| compound | symmetry | system | theory | result | lab value |
|---|---|---|---|---|---|
| CaAuAgGe2 | I-4m2, #119 | at the lattice parameters of CaAuCuGe2 | r²SCAN+rVV10 | average DOS within approximately ±0.2 eV of the Fermi level 0.248 states/eV per atom | - |
| BaRh2Sn | R-3m, #166 | - | SCAN+rVV10 | average DOS within approximately ±0.2 eV of the Fermi level 0.682 states/eV per atom; average band velocity magnitude at EF 4.664 10⁵ m/s | - |
| Ti2MoPd | P4/mmm, #123 | - | N12 | average DOS within approximately ±0.2 eV of the Fermi level 0.691 states/eV per atom; average band velocity magnitude at EF 3.120 10⁵ m/s; polarization-averaged intraband plasma energy 4.116 eV; unscreened plasma energy in the basal plane 4.275 eV; ħω_p,c 3.776 eV; ρ0λ averaged over transport directions 12.51 10⁻¹⁶ Ω m² | - |
| Y3PdZn2 | P4/mmm, #123 | - | PBEsol | average DOS within approximately ±0.2 eV of the Fermi level 0.690 states/eV per atom; GH 37.48 GPa; polycrystalline Young's modulus (Hill) 96.63 GPa; elastic stiffness constant C11 120.0 GPa; elastic stiffness constant C12 57.64 GPa; elastic stiffness constant C13 56.11 GPa | - |
| Sr2NbO4 | I4/mmm, #139 | uniaxial [110] strain of +1% | HSE06 | average DOS within approximately ±0.2 eV of the Fermi level 0.284 states/eV per atom; strain energy Es 0.515 meV/atom; longitudinal stress in uniaxial tension (+) or compression (−) 1.142 GPa | - |
| hexagonal MnCoGe | - | - | HISS | average DOS within approximately ±0.2 eV of the Fermi level 0.316 states/eV per atom; electron spin polarization in an energy window around EF -20.83 %; highest spin magnetic moment among all atomic sites 4.116 μ_B | ordered moment = 2.4 μB (hexagonal Ni2In-type, for Mn, NMR) |
| LuCoIrGe2 | I-4m2 | on the lattice of LaCoIrGe2 | PBEsol+SOC | average DOS within approximately ±0.2 eV of the Fermi level 0.494 states/eV per atom | - |
| Heusler NbRu2Ga | Fm-3m | - | TM | average DOS within approximately ±0.2 eV of the Fermi level 0.063 states/eV per atom | - |
| Sr2CuZn | R3m, #160 | uniaxial [11-20] strain of +1.2% | rVV10 | average DOS within approximately ±0.2 eV of the Fermi level 0.660 states/eV per atom; average band velocity magnitude at EF 5.048 10⁵ m/s | - |
| PtAg2CuAl4 | P3m1, #156 | - | r2SCAN | average DOS within approximately ±0.2 eV of the Fermi level 0.172 states/eV per atom | - |
| MoGeAs | P4/nmm, #129 | at the lattice parameters of NbGeAs | LDA | average DOS within approximately ±0.2 eV of the Fermi level 0.768 states/eV per atom | - |
| Cu2SiSe3 | Imm2 | at 0.5 GPa | optB88-vdW | average DOS within approximately ±0.2 eV of the Fermi level 0.122 states/eV per atom | - |
| TaNb6In | Pm-3, #200 | - | r2SCAN | average DOS within approximately ±0.2 eV of the Fermi level 0.864 states/eV per atom | - |
| PtAuAgZn | P4mm | - | AM05 | average DOS within approximately ±0.2 eV of the Fermi level 0.265 states/eV per atom; average band velocity magnitude at EF 10.33 10⁵ m/s | - |
| PdNi2AgCu2 | Cmmm, #65 | - | PBEsol+SOC | average DOS within approximately ±0.2 eV of the Fermi level 1.065 states/eV per atom; highest spin magnetic moment among all atomic sites 0.349 μ_B; largest magnitude of the atomic orbital moment μL 0.040 μ_B | - |
| Rh2ZnIn | P4/mmm, #123 | - | LDA | average DOS within approximately ±0.2 eV of the Fermi level 0.332 states/eV per atom; average band velocity magnitude at EF 5.920 10⁵ m/s | - |